MACE-MPA-0 (machine-learned potential) gives Zr3ZnGa3Ge2 (P-62m) (remark: without LO-TO splitting) a highest optical phonon frequency at Γ of 228 cm⁻¹.

PET-OMat-S (machine-learned potential) predicts that PbHg3SeTe3 (R3m) (remark: without LO-TO splitting) has a highest optical phonon frequency at Γ of 138 cm⁻¹.

DFT-PBEsol gives Li2ZnSiS4 (I-42m) (remark: without LO-TO splitting) a highest optical phonon frequency at Γ of 528 cm⁻¹.

PET-MAD-S 1.6 (machine-learned potential) predicts that lutetium orthotantalate (P2/c) (remark: without LO-TO splitting) has a highest optical phonon frequency at Γ of 793 cm⁻¹.

CHGNet 0.3.0+D3(BJ) (machine-learned potential) gives Sr2CoZnO2Se2 (P3m1) (-1.5% uniaxial strain along [11-20], other dimensions held) (remark: not the ground state; without LO-TO splitting) a highest optical phonon frequency at Γ of 559 cm⁻¹.

DFT-PBEsol predicts that RbCdP (P63/mmc) (remark: without LO-TO splitting) has a highest optical phonon frequency at Γ of 273 cm⁻¹.

DFT-HSE06 predicts that Mg4Sb2O (I4/mmm) (remark: without LO-TO splitting) has a highest optical phonon frequency at Γ of 373 cm⁻¹.

DFT-PBEsol gives cobalt monoboride (Pnma) (-1.5% biaxial strain in the (010) plane) (remark: without LO-TO splitting) a highest optical phonon frequency at Γ of 693 cm⁻¹.

BLYP gives NaHf2N3 (P-3m1) (+0.5% biaxial strain in the (0001) plane) (remark: without LO-TO splitting) a highest optical phonon frequency at Γ of 611 cm⁻¹.

DFT-r2SCAN predicts that C40 tungsten silicide (+1% biaxial strain in the (10-10) plane) (remark: without LO-TO splitting) has a highest optical phonon frequency at Γ of 413 cm⁻¹. In experiments on WSi2 (I4/mmm), the highest zone-centre phonon is 450 cm⁻¹ (film, Raman scattering).

PET-OMAD-S (machine-learned potential) predicts that ScGaAl2N4 (Cmmm) (remark: without LO-TO splitting) has a highest optical phonon frequency at Γ of 736 cm⁻¹.

DFT-PBEsol gives Rh2CdCu3 (Cmmm) (remark: without LO-TO splitting) a highest optical phonon frequency at Γ of 243 cm⁻¹.

DFT-PBEsol gives HfAu4 (I4/m) (+1% uniaxial strain along [001], other dimensions held) (remark: without LO-TO splitting) a highest optical phonon frequency at Γ of 138 cm⁻¹.

HISS gives Mg5PdAl (P4/mmm) (remark: without LO-TO splitting) a highest optical phonon frequency at Γ of 277 cm⁻¹.

DFT-PBEsol gives Sr2ScNbO6 (C2/m) (remark: without LO-TO splitting) a highest optical phonon frequency at Γ of 806 cm⁻¹.

DFT-r2SCAN predicts that magnesium metasilicate (R32) (remark: without LO-TO splitting) has a highest optical phonon frequency at Γ of 843 cm⁻¹. When MgSiO3 (R-3) is measured, the highest zone-centre phonon is 802 cm⁻¹ (powder, 293 K, Raman spectroscopy).